First-principles data

MACE-MPA-0 (machine-learned potential) gives HfSi3C4 (P3m1) an enthalpy of formation of -0.07 eV atom⁻¹.

PBE gives S$_{3}$Sn$_{2}$Zn (P3m1) an enthalpy of formation of -0.43 eV atom⁻¹.

MS2 predicts that MoSi$_{4}$Ti (Amm2) (remark: doubtful: it includes the strain energy of another functional's geometry) has an enthalpy of formation of -0.18 eV atom⁻¹.

r2SCAN predicts that Cu$_{3}$NbS$_{2}$Te$_{2}$ (Cmm2) has an enthalpy of formation of -0.55 eV atom⁻¹.

PBE gives Ba$_{6}$O$_{2}$PbSn (Fm$\bar{3}$m) (remark: doubtful) an enthalpy of formation of -1.37 eV atom⁻¹.

PBE gives PbSc$_{2}$Se$_{4}$ (Pnma) an enthalpy of formation of -1.36 eV atom⁻¹.

PBEsol+SOC gives Ge$_{7}$Se$_{6}$Te (C2/m) (remark: doubtful: it includes the strain energy of another functional's geometry) an enthalpy of formation of -0.22 eV atom⁻¹.

PBEsol predicts that In3Al2NSb4 (R3m) has an enthalpy of formation of 0.17 eV atom⁻¹.

LDA gives NiPdSi (F$\bar{4}$3m) an enthalpy of formation of -0.21 eV atom⁻¹.

PBEsol gives MgCd2Te3 (P3m1) an enthalpy of formation of -0.52 eV atom⁻¹.

PET-OMat-S (machine-learned potential) predicts that AuCuGa4 (Pmn21) has an enthalpy of formation of -0.10 eV atom⁻¹.

MACE-MPA-0 (machine-learned potential) predicts that double perovskite barium indium tantalate has an enthalpy of formation of -2.82 eV atom⁻¹.

PBEsol predicts that Ag$_{2}$Y (I4/mmm) has an enthalpy of formation of -0.36 eV atom⁻¹. When it is measured, the formation enthalpy is -79.8 kJ/mol, or -0.2757 eV/atom (high-temperature direct synthesis calorimetry).

PET-OMat-S (machine-learned potential) predicts that CoCu$_{2}$Ni (I$\bar{4}$m2) has an enthalpy of formation of 0.12 eV atom⁻¹.

PBE gives PbSi3C2Ge2 (P3m1) an enthalpy of formation of 0.18 eV atom⁻¹.

PBEsol gives Al$_{3}$C$_{4}$HfNb (P$\bar{6}$m2) an enthalpy of formation of -0.42 eV atom⁻¹.

PBEsol predicts that Al$_{2}$NiRu (Pmn2$_{1}$) (remark: doubtful: it includes the strain energy of another functional's geometry) has an enthalpy of formation of -0.29 eV atom⁻¹.

RPBE predicts that Ge$_{3}$SSe$_{2}$SnTe (Pmm2) (remark: doubtful: it includes the strain energy of another functional's geometry) has an enthalpy of formation of -0.12 eV atom⁻¹.

PW91 gives LuO$_{7}$ScSi$_{2}$ (C2) (remark: doubtful: it includes the strain energy of another functional's geometry) an enthalpy of formation of -3.18 eV atom⁻¹.

PBEsol predicts that Al$_{4}$AsPSb$_{2}$ (Pm) has an enthalpy of formation of -0.27 eV atom⁻¹.

MACE-MPA-0 (machine-learned potential) predicts that ZrO2 (Pnma) has an enthalpy of formation of -3.40 eV atom⁻¹. As measured, ZrO2 (monoclinic, P21/c) has a formation enthalpy of -1100.6 kJ/mol (298 K).

PBE gives AuInO (P4/mmm) (remark: doubtful: it relaxed to a cell whose proportions differ from the given one's by over 8%) an enthalpy of formation of 0.03 eV atom⁻¹.

r2SCAN predicts that lithium tellurite (Li$_{2}$TeO$_{3}$) (Cc) (remark: doubtful: it includes the strain energy of another functional's geometry) has an enthalpy of formation of -1.70 eV atom⁻¹.

LDA predicts that O$_{6}$Sn$_{2}$TiZr (P4mm) has an enthalpy of formation of -2.71 eV atom⁻¹.

vdW-DF-C09 gives beta-gallium selenide an enthalpy of formation of -0.58 eV atom⁻¹. In the lab, GaSe (phase not stated) shows a formation enthalpy of -35 kcal/mol (298 K, combustion calorimetry).

PBE predicts that CoFe$_{7}$ (Pmmm) (remark: doubtful) has an enthalpy of formation of 0.09 eV atom⁻¹.

PBEsol gives Sc2InGaSe6 (R3) an enthalpy of formation of -1.02 eV atom⁻¹.

PBE predicts that TiWO5 (I4mm) (remark: doubtful: it includes the strain energy of another functional's geometry) has an enthalpy of formation of -2.41 eV atom⁻¹.

MACE-MPA-0 (machine-learned potential) predicts that an atomically thin sheet of InSbSe$_{2}$Te has an enthalpy of formation of -0.31 eV atom⁻¹.

LDA predicts that Cl$_{3}$I$_{3}$Rb$_{2}$Te (R3m) (remark: doubtful: it includes the strain energy of another functional's geometry) has an enthalpy of formation of -1.47 eV atom⁻¹.

LDA predicts that CrMo$_{2}$N$_{4}$W (P$\bar{3}$m1) (remark: doubtful: it includes the strain energy of another functional's geometry) has an enthalpy of formation of -0.76 eV atom⁻¹.

PBE predicts that Co$_{6}$Ga$_{6}$Mg (P6/mmm) has an enthalpy of formation of -0.20 eV atom⁻¹.